formula  space group  functional  remark  result  measured
stannite Cu2ZnGeS4  I-42m  r2SCAN meta-GGA  -  r2SCAN-BTE κl ∥ a at 300 K 9.76 W/m·K; lattice thermal conductivity along the b axis at 300 K (BTE, r2SCAN) 9.76 W/m·K; c-axis κ_lat at 300 K from first-principles Boltzmann transport (r²SCAN) 8.49 W/m·K; Λ at κ_cum/κL = 0.5 (r2SCAN phonon BTE, 300 K) 171.0 nm; isotope-pure κph at T = 300 K, averaged over directions (BTE, r2SCAN) 9.44 W/m·K; Γ_4ph/Γ_total of heat-carrying phonons at 300 K (r2SCAN, BTE) 14.0 %  -
tetragonal As4 Ge1 Mg2 Sn1  I-4, tetragonal  r2SCAN+rVV10  -  r2SCAN-BTE κl ∥ a at 300 K 12.32 W/m·K; lattice thermal conductivity along the b axis at 300 K (BTE, r2SCAN) 12.32 W/m·K; c-axis κ_lat at 300 K from first-principles Boltzmann transport (r²SCAN) 13.20 W/m·K; Λ at κ_cum/κL = 0.5 (r2SCAN phonon BTE, 300 K) 207.0 nm; isotope-pure κph at T = 300 K, averaged over directions (BTE, r2SCAN) 12.89 W/m·K; Γ_4ph/Γ_total of heat-carrying phonons at 300 K (r2SCAN, BTE) 9.8 %  -
zinc-blende CdSe  F-43m, cubic  r2SCAN+rVV10  -  r2SCAN-BTE κl ∥ a at 300 K 6.96 W/m·K; lattice thermal conductivity along the b axis at 300 K (BTE, r2SCAN) 6.96 W/m·K; c-axis κ_lat at 300 K from first-principles Boltzmann transport (r²SCAN) 6.96 W/m·K; Λ at κ_cum/κL = 0.5 (r2SCAN phonon BTE, 300 K) 140.1 nm; isotope-pure κph at T = 300 K, averaged over directions (BTE, r2SCAN) 7.20 W/m·K; Γ_4ph/Γ_total of heat-carrying phonons at 300 K (r2SCAN, BTE) 42.8 %  CdSe (hexagonal, P63mc): thermal conductivity 6.9 W/(m K) (single crystal, along c, undoped); CdSe (hexagonal, point group 6mm, P63mc): thermal conductivity 6.2 W/(m K) (single crystal, in the basal plane, 293 K)
orthorhombic Ba1 N4 Sr2 U1  Fmm2, orthorhombic  r2SCAN meta-GGA  -  r2SCAN-BTE κl ∥ a at 300 K 3.28 W/m·K; lattice thermal conductivity along the b axis at 300 K (BTE, r2SCAN) 5.66 W/m·K; c-axis κ_lat at 300 K from first-principles Boltzmann transport (r²SCAN) 2.66 W/m·K; Λ at κ_cum/κL = 0.5 (r2SCAN phonon BTE, 300 K) 24.9 nm; isotope-pure κph at T = 300 K, averaged over directions (BTE, r2SCAN) 3.87 W/m·K; Γ_4ph/Γ_total of heat-carrying phonons at 300 K (r2SCAN, BTE) 11.3 %  -
Sr2Sc2Ge2O  I4/mmm  r2SCAN meta-GGA  without scattering by electrons; metallic, and in good metals electrons carry most of the heat; the lattice part leaves out scattering by electrons, so may be too high  r2SCAN-BTE κl ∥ a at 300 K 8.43 W/m·K; lattice thermal conductivity along the b axis at 300 K (BTE, r2SCAN) 8.43 W/m·K; c-axis κ_lat at 300 K from first-principles Boltzmann transport (r²SCAN) 2.61 W/m·K; isotope-pure κph at T = 300 K, averaged over directions (BTE, r2SCAN) 6.62 W/m·K; LTC in the direction of easiest heat flow at 300 K from the phonon Boltzmann equation at the r2SCAN level 8.43 W/m·K  -
ThGeO4  I41/a  r2SCAN meta-GGA  -  r2SCAN-BTE κl ∥ a at 300 K 9.22 W/m·K; lattice thermal conductivity along the b axis at 300 K (BTE, r2SCAN) 9.22 W/m·K; c-axis κ_lat at 300 K from first-principles Boltzmann transport (r²SCAN) 7.54 W/m·K; Λ at κ_cum/κL = 0.5 (r2SCAN phonon BTE, 300 K) 63.8 nm; isotope-pure κph at T = 300 K, averaged over directions (BTE, r2SCAN) 8.69 W/m·K; Γ_4ph/Γ_total of heat-carrying phonons at 300 K (r2SCAN, BTE) 2.7 %  -
rhombohedral Au1 S2 Sc1  R-3m, rhombohedral  r2SCAN meta-GGA  -  r2SCAN-BTE κl ∥ a at 300 K 6.86 W/m·K; lattice thermal conductivity along the b axis at 300 K (BTE, r2SCAN) 6.86 W/m·K; c-axis κ_lat at 300 K from first-principles Boltzmann transport (r²SCAN) 9.56 W/m·K; Λ at κ_cum/κL = 0.5 (r2SCAN phonon BTE, 300 K) 29.1 nm; isotope-pure κph at T = 300 K, averaged over directions (BTE, r2SCAN) 7.78 W/m·K; Γ_4ph/Γ_total of heat-carrying phonons at 300 K (r2SCAN, BTE) 11.8 %  -
rhombohedral In7 Te10  R32, rhombohedral  r2SCAN+rVV10  -  r2SCAN-BTE κl ∥ a at 300 K 0.51 W/m·K; lattice thermal conductivity along the b axis at 300 K (BTE, r2SCAN) 0.51 W/m·K; c-axis κ_lat at 300 K from first-principles Boltzmann transport (r²SCAN) 0.68 W/m·K; Λ at κ_cum/κL = 0.5 (r2SCAN phonon BTE, 300 K) 88.7 nm; isotope-pure κph at T = 300 K, averaged over directions (BTE, r2SCAN) 0.57 W/m·K; Γ_4ph/Γ_total of heat-carrying phonons at 300 K (r2SCAN, BTE) 21.7 %  -
monoclinic Ca1 Ge1 Te2  Pm, monoclinic  r2SCAN meta-GGA  -  r2SCAN-BTE κl ∥ a at 300 K 3.05 W/m·K; lattice thermal conductivity along the b axis at 300 K (BTE, r2SCAN) 4.64 W/m·K; c-axis κ_lat at 300 K from first-principles Boltzmann transport (r²SCAN) 2.32 W/m·K; Λ at κ_cum/κL = 0.5 (r2SCAN phonon BTE, 300 K) 15.4 nm; isotope-pure κph at T = 300 K, averaged over directions (BTE, r2SCAN) 3.42 W/m·K; Γ_4ph/Γ_total of heat-carrying phonons at 300 K (r2SCAN, BTE) 12.0 %  -
monoclinic Ag1 Ga1 S1 Se1  Cc, monoclinic  r2SCAN meta-GGA  -  r2SCAN-BTE κl ∥ a at 300 K 0.77 W/m·K; lattice thermal conductivity along the b axis at 300 K (BTE, r2SCAN) 0.69 W/m·K; c-axis κ_lat at 300 K from first-principles Boltzmann transport (r²SCAN) 0.80 W/m·K; Λ at κ_cum/κL = 0.5 (r2SCAN phonon BTE, 300 K) 6.2 nm; isotope-pure κph at T = 300 K, averaged over directions (BTE, r2SCAN) 0.74 W/m·K; Γ_4ph/Γ_total of heat-carrying phonons at 300 K (r2SCAN, BTE) 27.9 %  -
tetragonal Ca1 Co1 N1  P4_2/mmc, tetragonal  r2SCAN meta-GGA  without scattering by spins  r2SCAN-BTE κl ∥ a at 300 K 29.19 W/m·K; lattice thermal conductivity along the b axis at 300 K (BTE, r2SCAN) 29.19 W/m·K; c-axis κ_lat at 300 K from first-principles Boltzmann transport (r²SCAN) 7.47 W/m·K; isotope-pure κph at T = 300 K, averaged over directions (BTE, r2SCAN) 22.25 W/m·K; LTC in the direction of easiest heat flow at 300 K from the phonon Boltzmann equation at the r2SCAN level 29.19 W/m·K  -
hexagonal Cs1 Lu1 S2  P6_3/mmc, hexagonal  r2SCAN meta-GGA  -  r2SCAN-BTE κl ∥ a at 300 K 4.55 W/m·K; lattice thermal conductivity along the b axis at 300 K (BTE, r2SCAN) 4.55 W/m·K; c-axis κ_lat at 300 K from first-principles Boltzmann transport (r²SCAN) 2.46 W/m·K; Λ at κ_cum/κL = 0.5 (r2SCAN phonon BTE, 300 K) 25.4 nm; isotope-pure κph at T = 300 K, averaged over directions (BTE, r2SCAN) 3.86 W/m·K; Γ_4ph/Γ_total of heat-carrying phonons at 300 K (r2SCAN, BTE) 11.3 %  -
monoclinic As1 P1 Ru1  P2/m, monoclinic  r2SCAN+rVV10  -  r2SCAN-BTE κl ∥ a at 300 K 29.23 W/m·K; lattice thermal conductivity along the b axis at 300 K (BTE, r2SCAN) 31.15 W/m·K; c-axis κ_lat at 300 K from first-principles Boltzmann transport (r²SCAN) 29.77 W/m·K; Λ at κ_cum/κL = 0.5 (r2SCAN phonon BTE, 300 K) 74.5 nm; isotope-pure κph at T = 300 K, averaged over directions (BTE, r2SCAN) 31.77 W/m·K; Γ_4ph/Γ_total of heat-carrying phonons at 300 K (r2SCAN, BTE) 3.0 %  -
Ca2Zr7O16  R-3  r2SCAN meta-GGA  -  r2SCAN-BTE κl ∥ a at 300 K 4.72 W/m·K; lattice thermal conductivity along the b axis at 300 K (BTE, r2SCAN) 4.72 W/m·K; c-axis κ_lat at 300 K from first-principles Boltzmann transport (r²SCAN) 4.53 W/m·K; Λ at κ_cum/κL = 0.5 (r2SCAN phonon BTE, 300 K) 30.8 nm; isotope-pure κph at T = 300 K, averaged over directions (BTE, r2SCAN) 4.67 W/m·K; Γ_4ph/Γ_total of heat-carrying phonons at 300 K (r2SCAN, BTE) 5.9 %  -
stannite-type CuZn2InSe4  -  r2SCAN meta-GGA  -  r2SCAN-BTE κl ∥ a at 300 K 8.23 W/m·K; lattice thermal conductivity along the b axis at 300 K (BTE, r2SCAN) 8.23 W/m·K; c-axis κ_lat at 300 K from first-principles Boltzmann transport (r²SCAN) 8.27 W/m·K; Λ at κ_cum/κL = 0.5 (r2SCAN phonon BTE, 300 K) 120.8 nm; isotope-pure κph at T = 300 K, averaged over directions (BTE, r2SCAN) 8.35 W/m·K; Γ_4ph/Γ_total of heat-carrying phonons at 300 K (r2SCAN, BTE) 14.6 %  -
tetragonal Ga2 Ge1 Se1  I-42d, tetragonal  r2SCAN+rVV10  -  r2SCAN-BTE κl ∥ a at 300 K 10.75 W/m·K; lattice thermal conductivity along the b axis at 300 K (BTE, r2SCAN) 10.75 W/m·K; c-axis κ_lat at 300 K from first-principles Boltzmann transport (r²SCAN) 10.23 W/m·K; Λ at κ_cum/κL = 0.5 (r2SCAN phonon BTE, 300 K) 92.6 nm; isotope-pure κph at T = 300 K, averaged over directions (BTE, r2SCAN) 10.86 W/m·K; Γ_4ph/Γ_total of heat-carrying phonons at 300 K (r2SCAN, BTE) 10.7 %  -
AuIn3O6  P-1  r2SCAN meta-GGA  -  r2SCAN-BTE κl ∥ a at 300 K 8.57 W/m·K; lattice thermal conductivity along the b axis at 300 K (BTE, r2SCAN) 8.55 W/m·K; c-axis κ_lat at 300 K from first-principles Boltzmann transport (r²SCAN) 6.11 W/m·K; Λ at κ_cum/κL = 0.5 (r2SCAN phonon BTE, 300 K) 51.5 nm; isotope-pure κph at T = 300 K, averaged over directions (BTE, r2SCAN) 7.67 W/m·K; Γ_4ph/Γ_total of heat-carrying phonons at 300 K (r2SCAN, BTE) 7.5 %  -
monoclinic Co1 Nb1 O4  C2/m, monoclinic  r2SCAN+rVV10  -  r2SCAN-BTE κl ∥ a at 300 K 23.77 W/m·K; lattice thermal conductivity along the b axis at 300 K (BTE, r2SCAN) 31.90 W/m·K; c-axis κ_lat at 300 K from first-principles Boltzmann transport (r²SCAN) 24.69 W/m·K; Λ at κ_cum/κL = 0.5 (r2SCAN phonon BTE, 300 K) 105.8 nm; isotope-pure κph at T = 300 K, averaged over directions (BTE, r2SCAN) 26.82 W/m·K; Γ_4ph/Γ_total of heat-carrying phonons at 300 K (r2SCAN, BTE) 2.5 %  -
monoclinic Al1 Na1 O8 Ti3  Cm, monoclinic  r2SCAN meta-GGA  -  r2SCAN-BTE κl ∥ a at 300 K 4.74 W/m·K; lattice thermal conductivity along the b axis at 300 K (BTE, r2SCAN) 6.30 W/m·K; c-axis κ_lat at 300 K from first-principles Boltzmann transport (r²SCAN) 4.75 W/m·K; Λ at κ_cum/κL = 0.5 (r2SCAN phonon BTE, 300 K) 21.0 nm; isotope-pure κph at T = 300 K, averaged over directions (BTE, r2SCAN) 5.27 W/m·K; Γ_4ph/Γ_total of heat-carrying phonons at 300 K (r2SCAN, BTE) 10.8 %  -
monoclinic Al3 Ga1 N4  Cm, monoclinic  r2SCAN meta-GGA  -  r2SCAN-BTE κl ∥ a at 300 K 126.48 W/m·K; lattice thermal conductivity along the b axis at 300 K (BTE, r2SCAN) 173.15 W/m·K; c-axis κ_lat at 300 K from first-principles Boltzmann transport (r²SCAN) 140.45 W/m·K; Λ at κ_cum/κL = 0.5 (r2SCAN phonon BTE, 300 K) 569.5 nm; isotope-pure κph at T = 300 K, averaged over directions (BTE, r2SCAN) 150.92 W/m·K; Γ_4ph/Γ_total of heat-carrying phonons at 300 K (r2SCAN, BTE) 2.0 %  -
AgHg2GaS4  I-42m  r2SCAN meta-GGA  -  r2SCAN-BTE κl ∥ a at 300 K 0.42 W/m·K; lattice thermal conductivity along the b axis at 300 K (BTE, r2SCAN) 0.42 W/m·K; c-axis κ_lat at 300 K from first-principles Boltzmann transport (r²SCAN) 0.28 W/m·K; Λ at κ_cum/κL = 0.5 (r2SCAN phonon BTE, 300 K) 2.9 nm; isotope-pure κph at T = 300 K, averaged over directions (BTE, r2SCAN) 0.38 W/m·K; Γ_4ph/Γ_total of heat-carrying phonons at 300 K (r2SCAN, BTE) 46.4 %  -
orthorhombic Co2 Fe1 O4  Imma, orthorhombic  r2SCAN meta-GGA  without scattering by spins  r2SCAN-BTE κl ∥ a at 300 K 25.68 W/m·K; lattice thermal conductivity along the b axis at 300 K (BTE, r2SCAN) 22.93 W/m·K; c-axis κ_lat at 300 K from first-principles Boltzmann transport (r²SCAN) 21.89 W/m·K; isotope-pure κph at T = 300 K, averaged over directions (BTE, r2SCAN) 23.54 W/m·K; LTC in the direction of easiest heat flow at 300 K from the phonon Boltzmann equation at the r2SCAN level 25.68 W/m·K  -
Al2SiTe  I-42d  r2SCAN meta-GGA  -  r2SCAN-BTE κl ∥ a at 300 K 16.08 W/m·K; lattice thermal conductivity along the b axis at 300 K (BTE, r2SCAN) 16.08 W/m·K; c-axis κ_lat at 300 K from first-principles Boltzmann transport (r²SCAN) 14.72 W/m·K; Λ at κ_cum/κL = 0.5 (r2SCAN phonon BTE, 300 K) 182.1 nm; isotope-pure κph at T = 300 K, averaged over directions (BTE, r2SCAN) 16.43 W/m·K; Γ_4ph/Γ_total of heat-carrying phonons at 300 K (r2SCAN, BTE) 7.7 %  -
cubic Cr4 Cu1 Ga1 Te8  F-43m, cubic  r2SCAN meta-GGA  without scattering by electrons or spins; metallic, and in good metals electrons carry most of the heat; the lattice part leaves out scattering by electrons, so may be too high  r2SCAN-BTE κl ∥ a at 300 K 8.22 W/m·K; lattice thermal conductivity along the b axis at 300 K (BTE, r2SCAN) 8.22 W/m·K; c-axis κ_lat at 300 K from first-principles Boltzmann transport (r²SCAN) 8.22 W/m·K; isotope-pure κph at T = 300 K, averaged over directions (BTE, r2SCAN) 8.41 W/m·K; LTC in the direction of easiest heat flow at 300 K from the phonon Boltzmann equation at the r2SCAN level 8.22 W/m·K  -
kyanite (Al2SiO5)  P-1, triclinic  r2SCAN meta-GGA  -  r2SCAN-BTE κl ∥ a at 300 K 24.41 W/m·K; lattice thermal conductivity along the b axis at 300 K (BTE, r2SCAN) 22.03 W/m·K; c-axis κ_lat at 300 K from first-principles Boltzmann transport (r²SCAN) 24.09 W/m·K; Λ at κ_cum/κL = 0.5 (r2SCAN phonon BTE, 300 K) 85.9 nm; isotope-pure κph at T = 300 K, averaged over directions (BTE, r2SCAN) 23.49 W/m·K; Γ_4ph/Γ_total of heat-carrying phonons at 300 K (r2SCAN, BTE) 2.1 %  thermal conductivity 12.3 W/(m K) (polycrystal, 308 K, steady-state), thermal conductivity 14.18 W/(m K) (kyanite, 295 K)
rhombohedral Cd2 S1 Te1  R3m, rhombohedral  r2SCAN+rVV10  -  r2SCAN-BTE κl ∥ a at 300 K 3.71 W/m·K; lattice thermal conductivity along the b axis at 300 K (BTE, r2SCAN) 3.71 W/m·K; c-axis κ_lat at 300 K from first-principles Boltzmann transport (r²SCAN) 3.22 W/m·K; Λ at κ_cum/κL = 0.5 (r2SCAN phonon BTE, 300 K) 57.2 nm; isotope-pure κph at T = 300 K, averaged over directions (BTE, r2SCAN) 3.59 W/m·K; Γ_4ph/Γ_total of heat-carrying phonons at 300 K (r2SCAN, BTE) 34.0 %  -
Cu2MgSnTe4  I-42m  r2SCAN meta-GGA  -  r2SCAN-BTE κl ∥ a at 300 K 6.43 W/m·K; lattice thermal conductivity along the b axis at 300 K (BTE, r2SCAN) 6.43 W/m·K; c-axis κ_lat at 300 K from first-principles Boltzmann transport (r²SCAN) 5.32 W/m·K; Λ at κ_cum/κL = 0.5 (r2SCAN phonon BTE, 300 K) 118.0 nm; isotope-pure κph at T = 300 K, averaged over directions (BTE, r2SCAN) 6.16 W/m·K; Γ_4ph/Γ_total of heat-carrying phonons at 300 K (r2SCAN, BTE) 17.8 %  -
monoclinic Bi1 O3 Sr1  P2_1/c, monoclinic  r2SCAN meta-GGA  -  r2SCAN-BTE κl ∥ a at 300 K 1.95 W/m·K; lattice thermal conductivity along the b axis at 300 K (BTE, r2SCAN) 1.83 W/m·K; c-axis κ_lat at 300 K from first-principles Boltzmann transport (r²SCAN) 1.92 W/m·K; Λ at κ_cum/κL = 0.5 (r2SCAN phonon BTE, 300 K) 16.3 nm; isotope-pure κph at T = 300 K, averaged over directions (BTE, r2SCAN) 1.90 W/m·K; Γ_4ph/Γ_total of heat-carrying phonons at 300 K (r2SCAN, BTE) 16.2 %  -
La3In5O12  Ia-3d  r2SCAN meta-GGA  -  r2SCAN-BTE κl ∥ a at 300 K 4.19 W/m·K; lattice thermal conductivity along the b axis at 300 K (BTE, r2SCAN) 4.19 W/m·K; c-axis κ_lat at 300 K from first-principles Boltzmann transport (r²SCAN) 4.19 W/m·K; Λ at κ_cum/κL = 0.5 (r2SCAN phonon BTE, 300 K) 86.5 nm; isotope-pure κph at T = 300 K, averaged over directions (BTE, r2SCAN) 4.57 W/m·K; Γ_4ph/Γ_total of heat-carrying phonons at 300 K (r2SCAN, BTE) 3.8 %  -
tetragonal Ag1 Al1 Cd2 Te4  I-42m, tetragonal  r2SCAN+rVV10  -  r2SCAN-BTE κl ∥ a at 300 K 2.14 W/m·K; lattice thermal conductivity along the b axis at 300 K (BTE, r2SCAN) 2.14 W/m·K; c-axis κ_lat at 300 K from first-principles Boltzmann transport (r²SCAN) 2.16 W/m·K; Λ at κ_cum/κL = 0.5 (r2SCAN phonon BTE, 300 K) 94.1 nm; isotope-pure κph at T = 300 K, averaged over directions (BTE, r2SCAN) 2.16 W/m·K; Γ_4ph/Γ_total of heat-carrying phonons at 300 K (r2SCAN, BTE) 26.8 %  -
27R-SiC  R3m, rhombohedral  r2SCAN meta-GGA  -  r2SCAN-BTE κl ∥ a at 300 K 398.86 W/m·K; lattice thermal conductivity along the b axis at 300 K (BTE, r2SCAN) 398.86 W/m·K; c-axis κ_lat at 300 K from first-principles Boltzmann transport (r²SCAN) 302.85 W/m·K; Λ at κ_cum/κL = 0.5 (r2SCAN phonon BTE, 300 K) 658.3 nm; isotope-pure κph at T = 300 K, averaged over directions (BTE, r2SCAN) 413.94 W/m·K; Γ_4ph/Γ_total of heat-carrying phonons at 300 K (r2SCAN, BTE) 1.0 %  SiC (4H, P63mc): thermal conductivity 345 W/(m K) (single crystal, along c, 300 K, semi-insulating); SiC (hexagonal α, P63mc): thermal conductivity 490 W/(m K) (single crystal, in the basal plane, 298 K)
kesterite Ag2ZnSnTe4  -  r2SCAN+rVV10  -  r2SCAN-BTE κl ∥ a at 300 K 1.48 W/m·K; lattice thermal conductivity along the b axis at 300 K (BTE, r2SCAN) 1.48 W/m·K; c-axis κ_lat at 300 K from first-principles Boltzmann transport (r²SCAN) 1.41 W/m·K; Λ at κ_cum/κL = 0.5 (r2SCAN phonon BTE, 300 K) 63.4 nm; isotope-pure κph at T = 300 K, averaged over directions (BTE, r2SCAN) 1.46 W/m·K; Γ_4ph/Γ_total of heat-carrying phonons at 300 K (r2SCAN, BTE) 30.0 %  -